First-principles data

| crystal | symmetry | system | experiment | theory | remark | atomic volume [Å³ per atom] |
|---|---|---|---|---|---|---|
| Ru4Ir3 | P3m1, #156 | +0.75% [11-20] uniaxial strain | - | CHGNet 0.3.0 (machine-learned potential) | - | 14.2 |
| Ti9Nb | P-6m2, #187 | - | - | DFT (r2SCAN) | - | 17.4 |
| ZrV3Si4 | Pm, #6 | - | - | DFT (PBE) | - | 14.5 |
| ordered SrTi0.5Hf0.5O3 | P4/mmm, #123 | pressure: 4.5 GPa | - | DFT (PBE) | - | 12.9 |
| wurtzite ZnS | P63mc | started as wurtzite | volume 19.81 Å³/atom (diffraction) | WC | - | 19.8 |
| zinc-blende InSb | F-43m | - | volume 33.98 Å³/atom (diffraction) | DFT (r2SCAN) | - | 35.3 |
| CoCuAl | P3m1 | - | - | EAM (force field) | doubtful: it relaxed to a cell whose proportions differ from the given one's by over 8% | 13.1 |
| TiIn | P4/mmm, #123 | -0.75% [100] uniaxial strain | - | DFT (PBE) | - | 19.3 |
| PrFe3Ni6As5 | Ama2 | - | - | DFT (PBE) | - | 14.4 |
| ordered Hf0.5Zr0.5O2 | Pc, #7 | - | - | DFT (PBE) | - | 11.4 |
| SmFe5In | P63/mmc, #194 | - | - | DFT (PBE) | - | 15.6 |
| TaVMoC2 | R3m, #160 | - | - | DFT (r2SCAN) | - | 11.5 |
| WC-type TaC | P-6m2, #187 | - | TaC (Fm-3m): volume 11.04 Å³/atom (diffraction) | PET-OMat-S (machine-learned potential) | - | 11.6 |
| ordered Ga0.75Al0.25N | P3m1, #156 | - | - | DFT (PBEsol) | - | 11.1 |
| tetragonal BaTiO3 | - | pressure: 4 GPa | BaTiO3 (P4mm) at ambient pressure: volume 12.86 Å³/atom (diffraction) | PBEsol+U | doubtful | 12.6 |
| TaSn | P63/mmc | - | - | PET-OMAD-S (machine-learned potential) | - | 26.0 |
| Zr6FeTe2 | P-62m, #189 | - | - | DFT (PBEsol) | - | 20.5 |
| Ga6N5P | Cm, #8 | ε_biax = +3% in the (001) plane | - | DFT (PBE) | - | 13.6 |
| Sr3Ge2As4 | P21/c | +1% biaxial strain in the (001) plane | unstrained Sr3Ge2As4 (P21/c): volume 27.21 Å³/atom (diffraction) | PET-MAD-S 1.6 (machine-learned potential) | - | 27.9 |
| ordered Si0.5Ge0.5 | Pmma, #51 | ε_biax = -2% in the (100) plane | - | rSCAN | - | 20.8 |
| ordered Ga0.5Al0.5P | P3m1, #156 | - | - | DFT (r2SCAN) | - | 20.4 |
| TiSi | Cmmm | - | - | PET-OMat-S (machine-learned potential) | - | 14.6 |
| baddeleyite-type TiO2 | P21/c | at 7.5 GPa | TiO2 (P21/c) at ambient pressure: volume 8.68 Å³/atom (diffraction) | CHGNet 0.3.0 (machine-learned potential) | - | 9.6 |
| Mn5CdSe | P4/mmm | -1.6% biaxial strain in the (001) plane | - | DFT (PBEsol) | - | 14.0 |
| ordered Zr0.75Ti0.25O2 | C222, #21 | - | - | DFT (PBE) | - | 13.9 |
| AgCo4InS8 | F-43m, #216 | pressure: 4 GPa | - | DFT (PBE) | - | 16.4 |
| SnSiTe | P4/nmm, #129 | ε_biax = +0.8% in the (001) plane | - | r²SCAN+rVV10 | - | 25.2 |
| ScInO3 | R3c, #161 | ε_biax = -2.4% in the (0001) plane | - | PET-MAD-S 1.6 (machine-learned potential) | - | 11.9 |
| ordered In0.5Ga0.5S | P-6m2, #187 | - | - | DFT (LDA) | - | 22.8 |
| Ba2CoTaO6 | P4/mmm, #123 | - | - | SevenNet-l3i5 (machine-learned potential) | - | 13.8 |
| ordered Hf0.5Ti0.5N | Pmmn, #59 | - | - | DFT (PBE) | - | 10.7 |
| ordered Mg0.125Zn0.875O | Pm, #6 | ε_biax = +0.8% in the (010) plane | - | rigid-ion Morse (force field) | - | 11.8 |